Simulation summary

compound  symmetry  system  experimental value  functional  remark  result
TiNbMoAl  P4mm  Si atom occupying an Al lattice site, on 1 of 8 sublattice sites  -  r²SCAN  -  N(E) within ~0.4 eV of EF 0.520 states/eV per atom
Mg2Ir5B2As  P4/mbm  neutral As-on-Mg antisite, 40-atom host supercell  -  GGA-PBEsol  -  N(E) within ~0.4 eV of EF 0.287 states/eV per atom
EuZnIn  Imm2  -  -  HSE  -  N(E) within ~0.4 eV of EF 0.332 states/eV per atom; spin polarization P close to the Fermi level 23.30 %; largest local magnetic moment (spin contribution) 7.044 Bohr magnetons; enthalpy of mixing ΔH_mix from the Imma end members EuIn2 and EuZn2 -36.37 meV/atom
Sr2Rh2GeSi  P4mm  -  -  GGA-PBEsol  -  N(E) within ~0.4 eV of EF 0.522 states/eV per atom
Cu2Sb-type MnAlGe  -  -  ordered moment 1.4 μB (powder, for Mn, neutron diffraction)  r2SCAN+rVV10  -  N(E) within ~0.4 eV of EF 0.335 states/eV per atom; spin polarization P close to the Fermi level 33.66 %; largest local magnetic moment (spin contribution) 2.581 Bohr magnetons
ZrTa2MoS8  Pmm2  neutral Mo-on-Ta antisite (site 1 of 2), 24-atom cell  -  r2SCAN+rVV10  doubtful: the cells may be in different spin or electronic states, so their differences needn't come from the stated change  N(E) within ~0.4 eV of EF 0.289 states/eV per atom
Rh3In  I4/mmm  Tl atom occupying an In lattice site, on 1 of 8 sublattice sites  -  SOGGA  -  N(E) within ~0.4 eV of EF 1.073 states/eV per atom
TiPt2SSe5  P3m1  neutral vacancy on the Se sublattice (site 2 of 5), 36-atom host supercell  -  r²SCAN  -  N(E) within ~0.4 eV of EF 0.252 states/eV per atom
Zr3W3Al2C4  P3m1  Ti atom occupying a Zr lattice site (site 2 of 3), on 1 of 12 sublattice sites  -  r²SCAN  -  N(E) within ~0.4 eV of EF 0.399 states/eV per atom
ordered Sn0.1875Si0.3125Ge0.5  R3m  -  -  WC  -  N(E) within ~0.4 eV of EF 0.069 states/eV per atom
Mn5Al8  R3m  Ni atom occupying an Al lattice site (next to 8 Al and 4 Mn), on 1 of 16 sublattice sites  -  GGA-PBEsol  doubtful  N(E) within ~0.4 eV of EF 0.708 states/eV per atom; spin polarization P close to the Fermi level -14.17 %; net spin magnetic moment per cell 4.454 Bohr magnetons; largest local magnetic moment (spin contribution) 1.385 Bohr magnetons
HfSeTe  P2/m  -  -  HSE06+D3(BJ)  -  N(E) within ~0.4 eV of EF 0.064 states/eV per atom